Calculated properties

Compound & Space group & Case & Method & Calculated E$_{g}$ [eV] & experiment \\
\hline
La$_{2}$PdHgSb$_{2}$O$_{2}$ & P$\bar{4}$m2, #115 & - & hybrid DFT (HSE06) & 0.0 & - \\
In2Al2BP5 & Cm & - & B3LYP & 2.0 & - \\
CuFeCl3Br & P1 & - & r²SCANh & 1.7 & - \\
ordered PbMg$_{0.5}$Cd$_{0.5}$SnSe$_{3}$ & C2, #5 & - & Hartree-Fock & 5.1 & - \\
Y$_{3}$Ni$_{2}$MnAl$_{3}$ & P$\bar{6}$2m, #189 & magnetic moments in a 120° spiral & DFT-PBEsol & 0.0 & - \\
RuO$_{4}$ & C2/c, #15 & (001) in-plane biaxial strain of -1% & HSE06+D3 & 3.9 & - \\
Nb$_{2}$GaC MAX phase & P6$_{3}$/mmc, #194 & - & WC & 0.0 & - \\
Co$_{2}$NiGe & P4/mmm, #123 & - & HSEsol & 0.0 & - \\
TaFe$_{2}$Al & P4/mmm, #123 & - & hybrid DFT (HSE06) & 0.0 & - \\
C$_{6}$H$_{16}$Al$_{2}$Cl$_{4}$N$_{2}$ & P$\bar{1}$, #2 & uniaxial [010] strain of -0.5% & rVV10 & 5.2 & - \\
TiVO$_{4}$ & Pmc2$_{1}$, #26 & - & hybrid DFT (HSE06) & 2.6 & - \\
CrNi$_{2}$In & Pm$\bar{3}$m, #221 & - & DFT (r2SCAN) & 0.0 & - \\
ordered GeS$_{0.5}$Te$_{0.5}$ & R3m, #160 & (0001) in-plane biaxial strain of -1.5% & optB88-vdW & 0.6 & - \\
Mo$_{15}$Co & Pm$\bar{3}$m, #221 & uniaxial [111] strain of +0.75% & DFT-PBEsol & 0.0 & - \\
NpAsS & P4/nmm, #129 & (001) in-plane biaxial strain of +1.5% & hybrid DFT (HSE06) & 0.0 & - \\
ordered Pt$_{2}$CuIn$_{0.5}$Ga$_{0.5}$ & P4/mmm, #123 & in the Pt$_{4}$Ag$_{2}$InGa lattice & BEEF-vdW & 0.0 & - \\
Na$_{2}$SnSeTe & P2$_{1}$/m, #11 & - & hybrid DFT (HSE06) & 1.3 & - \\
Mo$_{7}$Ni & P2/m, #10 & - & HSE12s & 0.0 & - \\
huntite-type YAl$_{3}$B$_{4}$O$_{12}$ & - & at p = 8 GPa & HSE12s & 7.9 & YAl3B4O12 (R32) at ambient pressure: optical gap = 7.29 eV (vacuum-ultraviolet transmission cutoff) \\
Pd$_{5}$AuSn$_{3}$ & P6$_{3}$/mcm, #193 & at p = 7.5 GPa & HSE12 & 0.0 & - \\
ordered Mg$_{1.5}$Zn$_{0.5}$PbS$_{2}$Se & P1, #1 & - & GW (G0W0@r²SCAN) & 2.7 & - \\
Mg$_{5}$PbSSe$_{5}$ & R3, #146 & in the Mg$_{5}$HgSSe$_{5}$ lattice & DFT (r2SCAN) & 2.1 & - \\
NbPt$_{2}$Se$_{4}$STe & Cm, #8 & - & hybrid DFT (HSE06) & 0.0 & - \\
W$_{2}$Mn$_{3}$Co & R$\bar{3}$m, #166 & - & DFT-PBEsol & 0.0 & - \\
rhombohedral Al$_{4}$C$_{3}$ & - & - & SCAN & 1.6 & band gap = 2.3 eV (single crystal, optical absorption) \\
ordered CrSeCl$_{0.5}$I$_{0.5}$ & Pmm2, #25 & (001) in-plane biaxial strain of +3% & DFT (LDA) & 0.0 & - \\
SnBr2I2 & C2/c & - & rev-vdW-DF2 & 1.7 & - \\
Cs$_{3}$H$_{2}$F & Cmmm, #65 & - & DFT (r2SCAN) & 2.8 & - \\
LuSe$_{5}$ & Cmcm, #63 & in the ScSe$_{5}$ lattice & HSE06+D3(BJ) & 0.0 & - \\
ordered Mg$_{0.25}$Cd$_{0.75}$S$_{0.5}$Se$_{0.5}$ & R3m, #160 & +3% (0001) biaxial strain, out-of-plane dimension fixed & r²SCAN+D4 & 0.6 & - \\
CdS & P3$_{1}$21, #152 & - & ωB97X & 6.0 & CdS (greenockite, P63mc): band gap = 2.4 eV \\
MgGa$_{2}$SiN$_{4}$ & Pmm2, #25 & - & DFT (LDA) & 1.6 & - \\